Simulation summary

Within HSE06@PBE, InGaSSe (P-6m2) (+0.75% biaxial strain in the (0001) plane) is found to have a calculated smallest direct gap of 1.122 eV.
tetrataenite (FeNi) was studied in r2SCAN meta-GGA, where its stiffness matrix element C12 equals 69.73 GPa, its stiffness matrix element C13 equals 151.5 GPa, its stiffness matrix element C33 equals 295.3 GPa, its stiffness matrix element C44 equals 113.5 GPa, its largest local spin magnetic moment μ<sub>spin</sub> equals 2.911 μ_B and its Hill-averaged Poisson ratio equals 0.320. Experimentally, FeNi (alloy, Fm-3m) has an ordered moment of 2.6 μB (for Fe, neutron diffuse scattering).
Ga<sub>8</sub>Te<sub>2</sub>Se<sub>5</sub>S (P3m1) was studied in PET-MAD-S 1.6+D3(BJ) (machine-learned potential) (remark: without LO-TO splitting), where its highest optical phonon frequency at Γ equals 316 1/cm.
La (Im-3m) was studied in DFT (PBE), where its electronic density of states near the Fermi level (within about 0.2 eV) equals 2.924 states/eV per atom, its mean magnitude of the group velocity on the Fermi surface equals 2.865 10⁵ m/s and its energy relative to hcp equals 102.1 meV per atom.